According to r2SCAN, ordered CuGaS<sub>0.5</sub>Te<sub>1.5</sub> [C2] (+1% biaxial strain in the (001) plane) has a strain energy of 1.541 meV per atom and a direction-averaged in-plane stress σ<sub>ip</sub> (positive for tension) of 0.978 GPa.
At the rev-vdW-DF2 level, As4Se3 [R-3m] (at 1.5 GPa) shows a mean atomic volume of 22 Å3/atom.
According to LDA, ordered Si<sub>1.5</sub>Sn<sub>0.5</sub>C [Cm] has a computed VBM–CBM gap of 0.0 eV.
According to SevenNet-l3i5 (machine-learned potential), Mg4RhNi [P4/mmm] has a ΔE<sub>f</sub> of -0.3 eV per atom.
According to PET-OMAD-S (machine-learned potential), ordered Ba<sub>0.5</sub>Sr<sub>0.5</sub>Au<sub>2</sub>AgZn<sub>2</sub> [C2/m] (at 3 GPa) (remark: without LO-TO splitting) has a highest-frequency Γ mode without LO–TO splitting of 200 cm⁻¹.
At the PBEsol level, ZrTaNb<sub>2</sub>N<sub>4</sub> [P3m1] shows an intrinsic resistivity at 300 K of 23 micro-ohm cm.
At the SOGGA level, BaCaNb2O6 [Fm-3m] (at 7.5 GPa) shows a mean atomic volume of 13 Å3/atom.
According to SevenNet-l3i5 (machine-learned potential), TiNi<sub>5</sub> [Cmmm] has a Voigt–Reuss–Hill shear modulus of 65.39 GPa, an aggregate Young's modulus Y (VRH) of 175.3 GPa, a ν (Hill average) of 0.341, a polycrystalline longitudinal sound velocity of 5.713 km/s, a polycrystalline transverse sound velocity of 2.808 km/s and a Debye temperature from elastic constants of 417.2 K.
According to LAK, Ga4Sb3P [P-43m] (-4.5% uniaxial strain along [111]) has a N(E) within ~0.2 eV of E<sub>F</sub> of 0.013 states/eV per atom, a strain energy of 19.81 meV per atom and a uniaxial tensile stress (negative in compression) of -4.979 GPa.
At the MS-PBEl level, FeB [P-6m2] (+1.5% biaxial strain in the (11-20) plane) shows a N(E) within ~0.2 eV of E<sub>F</sub> of 0.417 states/eV per atom, an average band velocity magnitude at E<sub>F</sub> of 3.789 10⁵ m/s, a strain energy of 6.866 meV per atom and a direction-averaged in-plane stress σ<sub>ip</sub> (positive for tension) of 9.144 GPa.
At the PBEsol level, ordered Cs<sub>0.75</sub>Rb<sub>0.25</sub>MgBi [I4mm] shows a harmonic average of the effective mass of holes over crystal directions of 0.392 m_e, a Voigt–Reuss–Hill shear modulus of 10.99 GPa, an aggregate Young's modulus Y (VRH) of 27.27 GPa, a maximum phonon frequency at Γ (simulation cell) of 238.2 cm⁻¹, a ΔE<sub>mix</sub> vs. P4/nmm CsMgBi and P4/nmm RbMgBi of 1.339 meV per atom and a ν (Hill average) of 0.241.
According to PBEsol, La2Co3Ni [R-3m] has a bulk modulus of 112 GPa.
According to r2SCAN+SOC, TiIrRhSn [I-4m2] has a N(E) within ~0.4 eV of E<sub>F</sub> of 0.446 states/eV per atom and a ΔE<sub>mix</sub> vs. I4/mmm TiRh<sub>2</sub>Sn and I4/mmm TiIr<sub>2</sub>Sn of -11.79 meV per atom.
As measured, unstrained VPt3 (Pm-3m) has a volume of 14.59 Å³/atom (diffraction). According to MEAM (force field), L12 VPt<sub>3</sub> (+3% uniaxial strain along [001]) has a mean atomic volume of 15 Å3/atom.
According to r2SCAN, Zr<sub>2</sub>AlO [P6<sub>3</sub>/mmc] has a mass density of 5.847 g/cm³, a ⟨d<sub>NN</sub>⟩ of 2.474 angstrom, an a-axis length of 3.134 angstrom, a length of lattice vector c of 15.05 angstrom and a mean Zr-site bond distance (CN = 3) of 2.321 angstrom.
According to PBEsol, Sn<sub>6</sub>SiO<sub>8</sub> [F-43m] (+1.12% shear strain between [110] and [001]) has a strain energy of 0.192 meV per atom and a shear component of the stress tensor of 0.312 GPa.
According to r2SCAN, NiAg [R-3m] (remark: without LO-TO splitting) has a highest-frequency Γ mode without LO–TO splitting of 269 cm⁻¹.
At the r2SCAN level, C54 TiGe2 [Fddd] (-1% biaxial strain in the (100) plane) (remark: without LO-TO splitting) shows a highest-frequency Γ mode without LO–TO splitting of 329 cm⁻¹.
At the PBEsol on HSE06 bands + spin-orbit coupling level, YScInN<sub>3</sub> [P3m1] (-3% biaxial strain in the (0001) plane) shows an orientation-averaged electron mobility at room temperature of 243.2 cm²/(V s), a mean electron mobility in the plane of strain at room temperature of 259.0 cm²/(V s), an out-of-plane electron mobility at room temperature under in-plane strain of 211.4 cm²/(V s), an orientation-averaged mobility of holes at room temperature of 200.9 cm²/(V s), a hole mobility at room temperature averaged over directions in the strained plane of 253.4 cm²/(V s) and a 300 K hole mobility in the direction normal to the strained plane of 95.92 cm²/(V s).
According to HSE06, SrSc<sub>2</sub>HfO<sub>6</sub> [R3] has a computed min. direct gap of 6.415 eV.
According to r2SCAN, BaAcGaO<sub>4</sub> [I4mm] (remark: doubtful) has a birefringence (n<sub>e</sub> − n<sub>o</sub>) of 0.025.
According to PBEsol, MgAl<sub>2</sub>GeO<sub>6</sub> [R3] has a computed VBM–CBM gap of 4.4 eV.
At the PBEsol level, Ba<sub>2</sub>CuAgGe<sub>6</sub> [Amm2] shows a mean atomic volume of 21 Å3/atom.
According to HSE06, NbVAl [Imma] (remark: doubtful: it includes the strain energy of another functional's geometry) has a ΔE<sub>f</sub> of -0.3 eV per atom.